Q: What does GGA-PBE give for tetragonal tungsten disilicide (space group #139) (+2% axial strain in the [001] direction)?
A: The density of states within about 0.2 eV of the Fermi level is 0.105 states/eV per atom.

Q: What does r²SCAN give for HfN₂Zr (space group #123)?
A: The density of states within about 0.2 eV of the Fermi level is 0.299 states/eV per atom and the mean Fermi velocity is 10.42 10⁵ m/s.

Task: estimate the LDA result for Co₂Nb (space group #227).
Answer: density of states within about 0.2 eV of the Fermi level 1.521 states/eV per atom

Q: What does r2SCAN+SOC give for Na (sodium) (space group #139)?
A: The density of states within about 0.2 eV of the Fermi level is 0.442 states/eV per atom, the mean Fermi velocity is 11.16 10⁵ m/s, the shear modulus (Hill average) is 2.80 GPa, the Young's modulus (Hill average) is 7.48 GPa, the elastic constant C11 is 8.54 GPa and the elastic constant C12 is 7.39 GPa.
In experiments on Na (Im-3m), the shear modulus is 2.53 GPa. In experiments on Na (bcc, Im-3m), the Young's modulus is 6.8 GPa.

Q: What does r2SCAN+rVV10 give for PdTe2 (space group P-3m1)?
A: The density of states within about 0.2 eV of the Fermi level is 0.465 states/eV per atom and the mean Fermi velocity is 6.779 10⁵ m/s.

Task: estimate the optB88-vdW result for Hf2InC MAX phase (space group P63/mmc).
Answer: density of states within about 0.2 eV of the Fermi level 0.242 states/eV per atom

Task: estimate the GGA-PBE result for N₃Nb₂V₄ (space group #12).
Answer: density of states within about 0.2 eV of the Fermi level 0.574 states/eV per atom

Task: estimate the WC result for Pt2GeSi (space group Pmm2).
Answer: density of states within about 0.2 eV of the Fermi level 0.535 states/eV per atom and mean Fermi velocity 5.646 10⁵ m/s

Task: estimate the GGA-PBE result for As₂CaSi₂Zr (space group #44).
Answer: density of states within about 0.2 eV of the Fermi level 0.495 states/eV per atom

Q: What does GGA-PBEsol give for MnO₂ (manganese dioxide) (space group #58)?
A: The density of states within about 0.2 eV of the Fermi level is 0.236 states/eV per atom and the largest spin moment on one atom is 2.423 μB.
When MnO2 (P42/mnm) is measured, the ordered moment is 2.34 μB (for Mn).

Task: estimate the LAK result for NiAs-type CuSn (space group #194) (-0.5% axial strain in the [0001] direction).
Answer: density of states within about 0.2 eV of the Fermi level 0.281 states/eV per atom and mean Fermi velocity 11.91 10⁵ m/s

Task: estimate the GGA-PBE result for N₄Ru₃W (space group #164).
Answer: density of states within about 0.2 eV of the Fermi level 0.986 states/eV per atom

Q: What does r2SCAN+SOC give for HfNTi (space group #65) (-2.4% axial strain in the [010] direction)?
A: The density of states within about 0.2 eV of the Fermi level is 0.405 states/eV per atom.

Q: What does rev-vdW-DF2 give for Cl₂N₂NiZn (space group #38) (under 2 GPa)?
A: The density of states within about 0.2 eV of the Fermi level is 0.422 states/eV per atom.

Q: What does GGA-PBEsol give for AgCu₃Ni₂Sn₂ (space group #6) (biaxially strained by -1% in the (001) plane)?
A: The density of states within about 0.2 eV of the Fermi level is 0.424 states/eV per atom, the energy relative to the unstrained cell is 1.834 meV/atom and the mean in-plane stress, positive in tension is -2.111 GPa.

Task: estimate the LDA result for MoSe₄Ta (space group #187) (under 1.5 GPa).
Answer: density of states within about 0.2 eV of the Fermi level 0.448 states/eV per atom

Q: What does GGA-PBEsol give for Cd₂SeTe (space group #166) (biaxially strained by -1.2% in the (0001) plane)?
A: The density of states within about 0.2 eV of the Fermi level is 0.293 states/eV per atom, the mean Fermi velocity is 5.251 10⁵ m/s, the energy relative to the unstrained cell is 2.158 meV/atom and the mean in-plane stress, positive in tension is -1.100 GPa.

Q: What does PBE+D3(BJ) give for Nb₂SSe₂Te (space group #156) (biaxially strained by -0.5% in the (0001) plane)?
A: The density of states within about 0.2 eV of the Fermi level is 0.965 states/eV per atom, the energy relative to the unstrained cell is 0.761 meV/atom and the mean in-plane stress, positive in tension is -0.900 GPa.

Q: What does LDA give for CdGeN₂ (cadmium germanium nitride) (space group #156) (biaxially strained by +1% in the (0001) plane)?
A: The density of states within about 0.2 eV of the Fermi level is 0.125 states/eV per atom, the energy relative to the unstrained cell is 1.798 meV/atom and the mean in-plane stress, positive in tension is 2.247 GPa.

Task: estimate the GGA-PBE result for cubic CoLa₂MnO₆.
Answer: density of states within about 0.2 eV of the Fermi level 0.467 states/eV per atom and largest spin moment on one atom 2.555 μB

Q: What does GGA-PBEsol give for GaN₂Y (space group #123) (remark: doubtful)?
A: The density of states within about 0.2 eV of the Fermi level is 0.144 states/eV per atom.

Task: estimate the WC result for Pt₆SiZn (space group #123).
Answer: density of states within about 0.2 eV of the Fermi level 0.642 states/eV per atom

Q: What does LDA (VWN) give for CoLaMn (space group #74) (biaxially strained by +3% in the (001) plane)?
A: The density of states within about 0.2 eV of the Fermi level is 0.953 states/eV per atom, the spin polarisation near the Fermi level is -13.93 % and the largest spin moment on one atom is 2.761 μB.

Q: What does LDA give for face-centered cubic platinum?
A: The density of states within about 0.2 eV of the Fermi level is 1.762 states/eV per atom and the mean Fermi velocity is 4.394 10⁵ m/s.

Task: estimate the PBEsol+D3 result for rhombohedral antimony (space group #166) (+6.75% [0001]/[11̄00] shear strain) (remark: doubtful: the k-mesh, or the interpolation on it, may be too coarse).
Answer: density of states within about 0.2 eV of the Fermi level 0.139 states/eV per atom

Q: What does PW91 give for N₃Ti₂Zr (space group #164) (biaxially strained by +3% in the (101̄0) plane)?
A: The density of states within about 0.2 eV of the Fermi level is 0.399 states/eV per atom.

Q: What does GGA-PBEsol give for FeMnNi₃Pd₃ (space group #115) (biaxially strained by +1% in the (001) plane)?
A: The density of states within about 0.2 eV of the Fermi level is 0.685 states/eV per atom, the spin polarisation near the Fermi level is -40.75 %, the largest spin moment on one atom is 3.698 μB, the energy relative to the unstrained cell is 1.725 meV/atom and the mean in-plane stress, positive in tension is 2.283 GPa.

Task: estimate the GGA-PBEsol result for HfN₄Ti₂Zr (space group #47) (+1.6% (010) biaxial strain, out-of-plane dimension fixed).
Answer: density of states within about 0.2 eV of the Fermi level 0.413 states/eV per atom, energy relative to the unstrained cell 11.22 meV/atom and mean in-plane stress, positive in tension 10.15 GPa

Task: estimate the GGA-PBEsol result for MoTa₆ (space group #12) (+1% axial strain in the [010] direction).
Answer: density of states within about 0.2 eV of the Fermi level 1.095 states/eV per atom, energy relative to the unstrained cell 0.928 meV/atom and uniaxial stress, positive in tension 1.851 GPa

Q: What does GGA-PBE give for Ba₄BiSb (space group #107) (biaxially strained by -1.6% in the (001) plane)?
A: The density of states within about 0.2 eV of the Fermi level is 0.654 states/eV per atom, the energy relative to the unstrained cell is 3.008 meV/atom and the mean in-plane stress, positive in tension is -0.659 GPa.

Task: estimate the r²SCAN result for AuBiBr₆Cs₂ (space group #123) (under 2 GPa) (remark: doubtful).
Answer: density of states within about 0.2 eV of the Fermi level 0.135 states/eV per atom

Q: What does GGA-PBEsol give for orthorhombic NiGe (space group Pnma) (-2.4% biaxial strain in the (100) plane)?
A: The density of states within about 0.2 eV of the Fermi level is 0.293 states/eV per atom and the mean in-plane stress, positive in tension is -4.478 GPa.